Computed values

Compound	Symmetry	Case	Functional	Remark	Result	lab value
ordered InTe0.5Se0.5	Cm	+3.38% shear, axes [001] and [010]	r2SCAN+D3(BJ)	-	strain energy E_s 2.520 meV per atom; shearing stress 0.726 GPa	-
TiTa2Co9	P4/mmm	-	LDA	-	average DOS within approximately ±0.4 eV of the Fermi level 1.149 states/eV per atom	-
AlB3N3P	Pmm2	-	SCAN	doubtful: it includes the strain energy of another functional's geometry	formation energy -0.7 eV per atom	-
SnBi2Te4	-	sheet, on the lattice of GeBi2Te4	MS2	-	ionization potential (IP) 4.9 eV	-
cubic perovskite SrSnO3	-	+2% uniaxial strain parallel to [111]	LDA	doubtful	directionally averaged hole effective mass (harmonic mean) 1.013 m_e	-
K2WF4Cl2	P4/mmm	-	PET-MAD-S 1.6 (machine-learned potential)	doubtful: it relaxed to a cell whose proportions differ from the given one's by over 8%	formation energy -2.0 eV per atom	-
wurtzite Si0.5Ge0.5	-	-1.2% uniaxial strain parallel to [11-20]	LDA	-	cell volume per atom 20 A^3/atom	-
MgZn3S4	P3m1	-	PET-OMat-S (machine-learned potential)	-	lowest optical phonon frequency at Γ (imaginary shown as negative) 53.96 cm⁻¹	-
CsTlBr2	P-3m1	-	PET-MAD-S 1.6 (machine-learned potential)	-	VRH shear modulus G 5.53 GPa; Hill-averaged Young's modulus 14.79 GPa; elastic stiffness constant C11 18.43 GPa; elastic stiffness constant C12 12.26 GPa; elastic stiffness constant C13 12.60 GPa; elastic stiffness constant C33 25.95 GPa	-
InB2N2Sb	P3m1	-	LDA	-	average DOS within approximately ±0.2 eV of the Fermi level 0.127 states/eV per atom	-
ordered Cd0.25Hg0.75Br2	P-42m	-	PET-OMat-S+D3(BJ) (machine-learned potential)	without LO-TO splitting	ω_max(Γ) 183 cm⁻¹	-
rock-salt GeS	Fm-3m	-	PET-OMat-S (machine-learned potential)	-	formation energy -0.2 eV per atom	GeS (orthorhombic, Pnma): formation enthalpy -69 kJ/mol
Pt2AgCu3	Pm	-	GGA-PBE	-	cell volume per atom 14 A^3/atom	-
ordered Hf0.5Zr0.5O2	P-4m2	+1.2% (001) biaxial strain	GW (G₀W₀@PBE)	-	calculated band gap 5.6 eV	-
NiCu2Al	P2/m	-	PET-OMat-S (machine-learned potential)	-	formation energy -0.3 eV per atom	-
cubic BaZrO3	Pm-3m	P = 8 GPa, initial space group R3m	PET-OMat-S (machine-learned potential)	-	cell volume per atom 14 A^3/atom	BaZrO3 (Pm-3m) at ambient pressure: volume 14.73 Å³/atom (diffraction)